formula & space group & case & theory & cell volume per atom [Å³/atom] & measured \\
\hline
trigonal Mg$_{3}$Cd$_{3}$SeTe$_{5}$ & P3m1 & - & PET-OMat-S (machine-learned potential) & 34 & - \\
trigonal ZrPCl & P3m1 & - & DFT (LDA) & 22 & - \\
MgZn2SSe2 & P-3m1 & - & DFT (LDA) & 17 & - \\
rhombohedral CrFeO$_{3}$ & R3c & -1% biaxial strain in the (0001) plane & rigid-ion Morse (force field) & 10 & - \\
orthorhombic BaGe (barium monogermanide) & Cmcm & - & DFT (PBEsol) & 33 & volume 32.45 Å³/atom (diffraction) \\
ilmenite-type MgSnO3 & R-3 & -1% biaxial strain in the (0001) plane & WC & 11 & - \\
graphite (carbon) & P6$_{3}$/mmc & -0.5% biaxial strain in the (0001) plane & r²SCAN+rVV10 & 9 & unstrained C (P63/mmc): volume 8.82 Å³/atom (diffraction) \\
orthorhombic MnFeCoNi & Pmmm & - & DFT (PBE) & 12 & - \\
Ti2SiGe & P-6m2 & - & rSCAN & 17 & - \\
SnGeSi & Pmm2 & -1.5% uniaxial strain along [001] & DFT (r2SCAN) & 25 & - \\
tetragonal Zn$_{3}$S$_{2}$Se & I$\bar{4}$m2 & -1.5% biaxial strain in the (001) plane & WC & 20 & - \\
alpha2-Ti$_{3}$Ga & - & - & optB88-vdW & 16 & volume 16.54 Å³/atom (diffraction) \\
tetragonal Ga$_{4}$PAs$_{3}$ & I$\bar{4}$2m & - & DFT (LDA) & 22 & - \\
rhombohedral SnGeSb$_{4}$Te$_{8}$ & R$\bar{3}$m & at 4.5 GPa & rev-vdW-DF2 & 29 & - \\
Pt2ZrGeN4 & Cm & - & DFT (PBEsol) & 13 & - \\
trigonal TaMoN$_{2}$ & P$\bar{3}$m1 & - & PET-OMAD-S (machine-learned potential) & 10 & - \\